| Compound | Space group | Functional | Rigidity modulus [GPa] | E [GPa] | observed |
|---|---|---|---|---|---|
| Ni21Cd5In9Sb7 | P3 | r2SCAN | 32 | 88 | - |
| Ca4SiTe2 | I-42d | r²SCAN+rVV10 | 25 | 63 | - |
| Si$_{4}$Ti$_{3}$Zr$_{2}$ | P4$_{1}$2$_{1}$2, tetragonal | r2SCAN | 109 | 263 | - |
| LiP$_{3}$ | Pmn2$_{1}$, orthorhombic | r²SCAN+rVV10 | 13 | 35 | - |
| Co$_{2}$Ga$_{4}$Ni$_{5}$Sb$_{4}$ | R$\bar{3}$m, rhombohedral | r²SCAN+rVV10 | 68 | 177 | - |
| Ca3LaAsSe3 | I-43m | r²SCAN+rVV10 | 38 | 92 | - |
| Ba2AuO3 | C2/m | r²SCAN+rVV10 | 34 | 89 | - |
| CuNb3O8 | P21/m | r²SCAN+U+rVV10 | 20 | 50 | - |
| copper indium diselenide | P4/m, tetragonal | r²SCAN+rVV10 | 9 | 24 | CuInSe2 (I-42d): shear modulus 21.81 GPa (polycrystal, 295 K, from pulse-echo speeds of sound); CuInSe2 (chalcopyrite, I-42d): Young's modulus 68.8 GPa (ultrasound) |
| Mo$_{2}$O$_{4}$Si | Fddd, orthorhombic | r²SCAN+U | 58 | 150 | - |
| CsS$_{4}$Ta$_{26}$ | P4/mmm, tetragonal | r2SCAN | 42 | 111 | - |
| CuLaNa$_{2}$Si$_{5}$Sr$_{3}$Zn$_{4}$ | R3m, rhombohedral | r²SCAN+rVV10 | 39 | 92 | - |